Computed values

r2SCAN run on wurtzite CdTe finished: cell volume per atom = 35.3 Å³/atom; vs experimental value: CdTe (F-43m): volume 34.01 Å³/atom (diffraction)
PBE run on YAl4N5 (space group R-3m) finished: cell volume per atom = 9.7 Å³/atom
PBE run on YTiO3 (space group Pm-3m) finished: cell volume per atom = 11.7 Å³/atom; vs experimental value: YTiO3 (Pnma): volume 11.55 Å³/atom (293 K, diffraction)
PBE run on Ru (space group Fm-3m) finished: cell volume per atom = 14.0 Å³/atom; vs experimental value: Ru (P63/mmc): volume 13.57 Å³/atom (diffraction)
PBEsol run on Cs2MnS2 (space group Ibam), -1.5% uniaxial strain along [001] finished: cell volume per atom = 31.5 Å³/atom; vs experimental value: unstrained Cs2MnS2 (Ibam): volume 33.54 Å³/atom (diffraction)
PET-OMAD-S (machine-learned potential) run on BaPbZrSnO6 (space group F-43m) finished: cell volume per atom = 14.1 Å³/atom
MACE-MPA-0 (machine-learned potential) run on Re2PtGa (space group Pmmm) finished: cell volume per atom = 14.9 Å³/atom
PBE run on TlBPAs (space group R3m), -3% biaxial strain in the (11-20) plane finished: cell volume per atom = 20.4 Å³/atom